{"compound": "ScHf5", "space_group": "P-62m", "system": "(10-10) surface, 14.3 Å film", "method": "r2SCAN meta-GGA", "electronic DOS in a window of about ±0.2 eV centered on the Fermi energy [states/eV per atom]": 0.675}
{"compound": "CsI3", "space_group": "Pnma", "method": "r2SCAN meta-GGA", "unit-cell parameter a [angstrom]": 11.14, "lattice constant b [angstrom]": 6.973, "unit-cell edge length c [angstrom]": 10.30, "density [g/cm3]": 4.265, "mean nearest-neighbour (NN) spacing [angstrom]": 3.158, "minimum interatomic distance [angstrom]": 2.886, "measured": "a = 11.09, b = 6.86, c = 9.98 Å (diffraction, on the paper's own axes), density 4.47 g/cm³"}
{"compound": "CuGaS2", "space_group": "R-3m", "system": "neutral Cu-site vacancy, 28-atom cell, chemical potentials of the pure elements", "method": "MACE-MPA-0 (machine-learned potential)", "formation energy E_f [eV]": -0.54}
{"compound": "NbMo2", "space_group": "Fmmm", "method": "PET-MAD-S 1.6 (machine-learned potential)", "G_VRH [GPa]": 76.96, "aggregate Young's modulus Y (VRH) [GPa]": 199.0, "Voigt-Reuss-Hill Poisson ratio ν_VRH": 0.293, "longitudinal acoustic velocity (polycrystalline average) [km/s]": 5.237, "polycrystalline transverse sound velocity [km/s]": 2.833, "elastic Debye temperature θ_D [K]": 370.2}
{"compound": "Hf2TiCN2", "space_group": "P3m1", "system": "Si substituting for C, 1 in 4", "method": "optB88-vdW", "remark": "doubtful: it includes the strain energy of another functional's geometry", "substitutional energy [eV]": 3.88}
{"compound": "MgHgSeTe", "space_group": "R3m", "method": "PW91", "remark": "doubtful: it includes the strain energy of another functional's geometry", "ΔH_f [eV per atom]": -0.63}
{"compound": "CoIrSi2", "space_group": "Pmn21", "method": "DFT (PBEsol)", "density [g/cm3]": 10.07, "mean nearest-neighbour (NN) spacing [angstrom]": 2.310, "unit-cell parameter a [angstrom]": 3.019, "lattice constant b [angstrom]": 5.426, "unit-cell edge length c [angstrom]": 6.190, "mean nearest-neighbour (NN) distance of iridium for a coordination number of 6 [angstrom]": 2.409}
{"compound": "Al4HfZrC5", "space_group": "R3m", "system": "neutral C-site vacancy (site 3 of 5), 33-atom cell, chemical potentials of the pure elements", "method": "DFT (PBEsol)", "formation energy E_f [eV]": 1.33}